Computed values

In the lab, NSc (Fm-3m) shows a static permittivity of 29.5 (film, spectroscopic ellipsometry). GGA-PBEsol predicts that hexagonal NSc [P63mc] (at the lattice parameters of GaN) has an ε(0) of 11.
In experiments on ILi (Fm-3m), the static permittivity is 16.85. PBE+D3 gives cubic ILi [Fm-3m] an ε(0) of 18.
When unstrained MgTe (β, wurtzite, P63mc) is measured, the static permittivity is 6.1. GGA-PBEsol gives wurtzite MgTe (ε_[1-100] = +1%, uniaxial) an ε(0) of 8.
Experiment gives CuAlO2 (R-3m) at ambient pressure a static permittivity of 5.5 (single crystal, along c, polarized infrared reflectance). GGA-PBEsol gives 2H-CuAlO2 [P63/mmc] (at 12 GPa) an ε(0) of 10.
GGA-PBE gives vacancy-ordered double perovskite Cl6Cs2Ge an ε(0) of 6.
In experiments on unstrained SZn (phase not stated), the static permittivity is 8.3 (300 K). GGA-PBE gives 4H-SZn (-0.8% (0001) biaxial strain) an ε(0) of 9.
GGA-PBE gives tetragonal Ba2O4Sn [I4/mmm] an ε(0) of 20.
Measurements on unstrained AlPO4 (phase not stated) find a static permittivity of 3 (microwave dielectric ceramic). r²SCAN predicts that AlPO4 [I-4] (-2% biaxial strain in the (001) plane) has an ε(0) of 4.
When BaO3Ti (R3m) is measured, the static permittivity is 500 (trigonal perovskite, 173 to 203 K, approximate, below 100 MHz). GGA-PBE gives rhombohedral BaO3Ti [R3m] an ε(0) of 31.
When unstrained O2Si (quartz, P3121) is measured, the static permittivity is 4.5 (at 1.8 GHz). GGA-PBE predicts that alpha-quartz O2Si [P3221] ((0001) in-plane biaxial strain of +3%, no out-of-plane cell relaxation) has an ε(0) of 5.
GGA-PBEsol predicts that trigonal Al2InN3 [P3m1] (-1.5% (0001) biaxial strain) (remark: doubtful) has an ε(0) of 10.
When AlAs (F-43m) is measured, the static permittivity is 10.06 (300 K). GGA-PBEsol gives AlAs an ε(0) of 12.